- VNi (space group Cmmm), on the lattice of VRh: HSE06 hybrid DFT D(E) averaged from about 0.2 eV below to about 0.2 eV above E<sub>F</sub> 1.000 states/eV per atom, avg. Fermi velocity v<sub>F</sub> 2.539 10⁵ m/s
- Zn<sub>2</sub>In (space group R-3m): GGA-PBEsol (remark: doubtful: the cell is unstable against strain in DFT) elastic constant C<sub>11</sub> 47.08 GPa, elastic constant C<sub>12</sub> 63.32 GPa, elastic constant C<sub>13</sub> 46.35 GPa, elastic constant C<sub>33</sub> 90.62 GPa, elastic constant C<sub>44</sub> 19.83 GPa
- ZnInGaTe4 (space group I-4): PET-OMAD-S (machine-learned potential) bulk elastic modulus 36 GPa
- TiZr3Ga2 (space group Fmm2), on the lattice of HfZr3Ga2: HSE06 hybrid DFT D(E) averaged from about 0.2 eV below to about 0.2 eV above E<sub>F</sub> 0.865 states/eV per atom
- ZnHg<sub>3</sub>CdTe<sub>5</sub> (space group R3m): r2SCAN meta-GGA min. optical phonon freq. at Γ (imag. as negative) 16.79 cm⁻¹
- Rb2AuCl (space group R-3m): GGA-PBEsol min. optical phonon freq. at Γ (imag. as negative) 52.20 cm⁻¹, mean clamped-ion dielectric constant 3.142, direction-averaged n(0) 1.772, linear birefringence (e-ray index minus o-ray index) -0.073
- Ta4CuNi2 (space group Cmmm): EAM (force field) bulk elastic modulus 137 GPa
- AlHg<sub>2</sub> (space group P6<sub>3</sub>mc): DFT-LDA D(E) averaged from about 0.2 eV below to about 0.2 eV above E<sub>F</sub> 0.353 states/eV per atom
- nickel monosilicide (NiSi) (space group Pmmn), applied [010]–[100] shear of +3%: DFT-LDA theoretical energy band gap 0.0 eV [lab value: unstrained NiSi (Pnma): band gap 0 eV (metallic, no gap)]
- CuCo<sub>3</sub>Ti<sub>2</sub> (space group R-3m): PBEsol+DMFT largest local d moment surviving at long times in the paramagnet 0.305 Bohr magnetons, largest instantaneous d-shell magnetic moment 1.644 Bohr magnetons, quasiparticle mass enhancement 1.427
- gamma-magnesium orthogermanate, +3% uniaxial strain parallel to [001]: BLYP (remark: without LO-TO splitting) highest Γ-point phonon frequency 689 cm⁻¹ [lab value: unstrained Mg2GeO4 (Fd-3m): highest zone-centre phonon 777 cm⁻¹ (powder, Raman)]
- Hg<sub>4</sub>CdTe<sub>5</sub> (space group Imm2): r2SCAN meta-GGA (remark: without LO-TO splitting) highest Γ-point phonon frequency 144 cm⁻¹ [lab value: Hg0.8Cd0.2Te (alloy, F-43m): highest zone-centre phonon 151.5 cm⁻¹ (film, 300 K, far-infrared reflectivity)]